tetragonal BaInN (#129)
functional: PET-MAD-S 1.6 (machine-learned potential)
formation enthalpy: -0.55 eV per atom

β-cristobalite silicon dioxide (#122)
functional: PBEsol
atomic volume: 15.1 Å³ per atom
measured: SiO2 (P3221): volume = 12.55 Å³/atom (diffraction)